DFT results

Crystal  Symmetry  Functional  Result  experiment
hexagonal Ge2Sb2Te5  P-3m1  r2SCAN+D4  formation energy from the elements -0.07 eV atom⁻¹  formation enthalpy -96.16 kJ/mol (layered tetradymite-like, 298 K, silver-saturated, extrapolated from 455-505 K, EMF of galvanic cells)
petedunnite (CaZnSi2O6)  -  DFT (PBE)  average volume per atom 11.6 A^3/atom  volume 11.10 Å³/atom (298 K, diffraction)
half-Heusler LiGaSi  -  DFT (PBE)  average volume per atom 17.2 A^3/atom  volume 18.83 Å³/atom (diffraction)
Na(H2SO4)(HSO4)  P1  r2SCAN+rVV10  net spin moment 0.00 μ_B/atom  -
orthorhombic Ag5PS4Cl2  No. 38  DFT (PBE)  average volume per atom 22.2 A^3/atom  volume 21.53 Å³/atom (diffraction)
orthorhombic NaTaO3  Pnma  DFT (r2SCAN)  net spin moment 0.00 μ_B/atom  -
orthorhombic TiSi2S4Cl3  No. 51  DFT (r2SCAN)  formation energy from the elements -1.21 eV atom⁻¹  -
triclinic RbP3O8  No. 1  DFT (r2SCAN)  formation energy from the elements -2.24 eV atom⁻¹  -
Li2FeF4  C2/m  r2SCAN+U  average volume per atom 10.7 A^3/atom  -
tetragonal SrIrAl4Si2  No. 123  DFT (PBE)  net spin moment 0.00 μ_B/atom  -
tavorite-type iron(III) sulfate fluoride  No. 15  r2SCAN+U  average volume per atom 11.9 A^3/atom  -
orthorhombic K2LiGaAs2  No. 59  r2SCAN+rVV10  net spin moment 0.00 μ_B/atom  -
tetragonal Cu2InAlS4  No. 82  hybrid DFT (HSE06)  calculated VBM–CBM gap 2.07 eV  -
CuZnPS4  I-4  DFT (r2SCAN)  net spin moment 0.00 μ_B/atom  -
orthorhombic mercuric bromoiodide (HgIBr)  No. 36  DFT (PBE)  formation energy from the elements -0.40 eV atom⁻¹  -
monoclinic Ba2AsP5  No. 8  r2SCAN+rVV10  formation energy from the elements -0.80 eV atom⁻¹  -